formula  symmetry  system  functional  remark  result  measured
omeiite (OsAs2)  Pnnm  -  MACE-MPA-0+D3(BJ) (machine-learned potential)  -  V/N 16.8 Å³ per atom  volume 16.66 Å³/atom (298 K, diffraction)
HfTiGe2O8  I-42m, No. 121  -  DFT (PBEsol)  -  theoretical smallest valence-to-conduction band gap at the same k-point 1.701 eV  -
Pb2HgF6  I4/mmm, No. 139  -  DFT (r2SCAN)  -  E_f -2.15 eV/atom  -
BaCd2P2  P-3m1, No. 164  -  DFT (PBE)  doubtful  mean electronic dielectric constant ε_∞ 12.38; isotropically averaged refractive index n(λ → ∞) 3.519  -
CuGaSiO4  Cc, No. 9  under biaxial strain of +0.5% in the (001) plane  r2SCAN+D4  -  theoretical smallest valence-to-conduction band gap at the same k-point 1.285 eV  -
PbMnI4  R-3m, No. 166  under biaxial strain of +0.5% in the (0001) plane  PBE+D3(BJ)  -  V/N 36.8 Å³ per atom  -
EuHfO2Cl2  P4mm, No. 99  -  DFT (PBEsol)  -  V/N 16.7 Å³ per atom  -
VO2  I4/mmm, No. 139  spin-unpolarized  TPSS  -  theoretical energy band gap 0.00 eV  VO2 (phase not stated): band gap 0.67 eV (semiconducting state, below transition)
In5P4As  Cm, No. 8  -  GFN1-xTB (tight binding)  -  incompressibility 64 GPa  -
Ge3N4  P31c  -1% uniaxial strain along [0001]  optB88-vdW  -  theoretical smallest valence-to-conduction band gap at the same k-point 2.091 eV  -
BiSbSe3  -  2D slab  HSEsol  -  theoretical energy band gap 1.06 eV  -
1T-PtSe2  P-3m1  +2.4% uniaxial strain along [1-100], other dimensions held  DFT (LDA)  -  mean density of states in a window of roughly ±0.2 eV centred on E_F 0.253 states/eV per atom; strain energy per atom 6.609 meV/atom; stress along the uniaxial loading direction (positive for tension) 4.299 GPa  -
Fe  Fm-3m  -  DFT (PBEsol)  -  crystal density 9.383 g/cc; average nearest-neighbour interatomic distance 2.409 Å; lattice constant a 3.407 Å; ⟨d⟩ from the Fe site to its 12 NNs 2.409 Å  a = 3.591 Å (γ, fcc, 295 K); Fe (cubic): density 7.86 g/cm³ (293 K)
Mn3CoNi8  Pmmm, No. 47  -  PET-OMat-S (machine-learned potential)  without LO-TO splitting  highest Γ-point phonon frequency 286 1/cm  -
Mg3ZnO4  P4/mmm, No. 123  uniaxial strain ε = -4.5% along [001]  PET-OMAD-S (machine-learned potential)  -  strain energy per atom 16.37 meV/atom; stress along the uniaxial loading direction (positive for tension) -13.11 GPa  -
ScInNb2S4Se4  -  2D slab, ε_biax = +2% in plane  DFT (PBE)  -  strain energy per atom 4.140 meV/atom; mean in-plane 2D stress (positive = tensile) 0.959 N/m  -